DFT results

Q: What does GGA-PBE give for Al1 Cu2 Fe2 In1 (P-6m2) (at 10 gigapascals)?
A: The cell volume per atom is 13.0 Å³/atom.

Task: estimate the DFT-LDA result for nitratine (sodium nitrate) (R-3c) (-1.5% equibiaxial strain in (11-20)).
Answer: calculated band gap Eg 2.87 eV

Q: What does GLLB-SC give for beta-quartz silica (-1.2% equibiaxial strain in (10-10)) (remark: doubtful: the differences between the cells may be largely numerical noise or rounding)?
A: The me* is 0.57 m_e.
Measurements on SiO2 (amorphous) find an electron mass of 0.5 m_e (film, tunnelling effective mass, thermally grown thin oxide, Fowler-Nordheim tunnelling).

Q: What does MACE-MPA-0 (machine-learned potential) give for Li1 Na1 Nb1 O2 (P3m1)?
A: The B0 is 79 GPa.

Task: estimate the rev-vdW-DF2 result for Pb4Sb2S5Te2 (R-3m) (-1.6% uniaxial strain along [1-100]) (remark: doubtful: the gap is so narrow that the bands may be inverted).
Answer: harmonic mean of the directional hole effective masses 0.100 m_e

Task: estimate the TASK result for monoclinic potassium hexachlorostannate (+2.4% biaxial (010) strain at constant perpendicular cell length) (remark: doubtful).
Answer: harmonic mean of the directional hole effective masses 3.700 m_e

Task: estimate the r2SCAN+rVV10 result for PtWSe4 (P2/m) (remark: doubtful: it includes the strain energy of another functional's geometry).
Answer: E_f -0.25 eV per atom

Task: estimate the r2SCAN+rVV10 result for Cu2 Mg1 (I4/mmm).
Answer: calculated band gap Eg 0.00 eV
Measurements on Cu2 Mg1 (Fd-3m) find a band gap of 0 eV (a metal, no gap).